Calculated properties

tetragonal V-Ga compound V₂Ga (P4/nmm) was studied in r2SCAN, where its maximum local magnetic moment equals 1.68 μB, its volume magnetization μ_0M equals 0.28 T and its spin polarization ratio at the Fermi energy (absolute value) equals 26 %. Within r2SCAN, monoclinic GdIn₇SSe₁₉ (P2₁) (remark: the magnetic order is undecided) is found to have a maximum local magnetic moment of 6.95 μB, a volume magnetization μ_0M of 0.10 T and a FM stabilisation energy against the most favourable competing order of 0.0 meV per magnetic atom. Within r2SCAN, orthorhombic iron tin silicide (Fe₂Sn₂Si) (Cmme) is found to have a maximum local magnetic moment of 2.31 μB, a volume magnetization μ_0M of 0.00 T, a spin polarization ratio at the Fermi energy (absolute value) of 0.00 % and a FM stabilisation energy against the most favourable competing order of -36 meV per magnetic atom. Within r²SCANh, monoclinic strontium iron oxide (SrFeO₄) (P2₁/c) is found to have a maximum local magnetic moment of 1.36 μB, a volume magnetization μ_0M of 0.00 T and a FM stabilisation energy against the most favourable competing order of -3 meV per magnetic atom. triclinic B₈EuF₃₂Mg₃ (P1̄) was studied in r²SCAN+rVV10 (remark: the magnetic order is undecided), where its maximum local magnetic moment equals 6.75 μB, its volume magnetization μ_0M equals 0.16 T and its FM stabilisation energy against the most favourable competing order equals 0.0 meV per magnetic atom. monoclinic Cd₃Cu₈GaGdGe₃Se₁₂Te₄ (Pm) was studied in r²SCAN+rVV10 (remark: the magnetic order is undecided), where its maximum local magnetic moment equals 6.99 μB, its volume magnetization μ_0M equals 0.11 T and its FM stabilisation energy against the most favourable competing order equals -1 meV per magnetic atom. tetragonal sodium manganese germanide (Na₂Mn₁₃Ge₃) (I4/mmm) was studied in r2SCAN (remark: the magnetic order is undecided), where its maximum local magnetic moment equals 3.84 μB, its volume magnetization μ_0M equals 0.45 T and its spin polarization ratio at the Fermi energy (absolute value) equals 20 %. Within r2SCAN, monoclinic Mn-Al compound MnAl₂ (C2/c) is found to have a maximum local magnetic moment of 2.85 μB, a volume magnetization μ_0M of 0.00 T, a spin polarization ratio at the Fermi energy (absolute value) of 0.00 % and a FM stabilisation energy against the most favourable competing order of -106 meV per magnetic atom. Within r²SCAN+U, Li3Cr2VO6 (C2/m) (remark: the magnetic order is undecided) is found to have a maximum local magnetic moment of 2.42 μB, a volume magnetization μ_0M of 0.44 T and a FM stabilisation energy against the most favourable competing order of -50 meV per magnetic atom. Within r2SCAN, tulameenite (CuFePt₂) is found to have a maximum local magnetic moment of 3.50 μB, a volume magnetization μ_0M of 0.00 T, a spin polarization ratio at the Fermi energy (absolute value) of 0.00 % and a FM stabilisation energy against the most favourable competing order of -141 meV per magnetic atom. Mn2Pd3Pb (Pmmm) was studied in r2SCAN, where its maximum local magnetic moment equals 4.17 μB, its volume magnetization μ_0M equals 0.00 T, its spin polarization ratio at the Fermi energy (absolute value) equals 0.00 % and its FM stabilisation energy against the most favourable competing order equals -86 meV per magnetic atom. Within r2SCAN, orthorhombic P₂SSeSi₂Ti (Pnma) is found to have a maximum local magnetic moment of 0.28 μB, a volume magnetization μ_0M of 0.00 T, a spin polarization ratio at the Fermi energy (absolute value) of 0.00 % and a FM stabilisation energy against the most favourable competing order of -18 meV per magnetic atom. GdO (P3m1) was studied in r²SCAN+rVV10 (remark: the magnetic order is undecided), where its maximum local magnetic moment equals 7.60 μB, its volume magnetization μ_0M equals 1.13 T, its spin polarization ratio at the Fermi energy (absolute value) equals 30 % and its FM stabilisation energy against the most favourable competing order equals -13 meV per magnetic atom. orthorhombic sodium rhodium oxide (NaRh₃O₆) (Cmcm) was studied in r2SCAN (remark: the magnetic order is undecided), where its maximum local magnetic moment equals 0.12 μB, its volume magnetization μ_0M equals 0.06 T, its spin polarization ratio at the Fermi energy (absolute value) equals 41 % and its FM stabilisation energy against the most favourable competing order equals 0.0 meV per magnetic atom. rhombohedral LiMn₂Si₂Te₆ (R3̄) was studied in r2SCAN, where its maximum local magnetic moment equals 4.36 μB, its volume magnetization μ_0M equals 0.33 T, its spin polarization ratio at the Fermi energy (absolute value) equals 100 % and its FM stabilisation energy against the most favourable competing order equals 9 meV per magnetic atom. Ni₂O₄Si spinel was studied in HSE06, where its maximum local magnetic moment equals 1.72 μB, its volume magnetization μ_0M equals 0.00 T and its FM stabilisation energy against the most favourable competing order equals -1 meV per magnetic atom. In experiments on Ni2O4Si (Pnma), the ordered moment is 2.03 μB (for Ni, 2 K, neutron powder diffraction).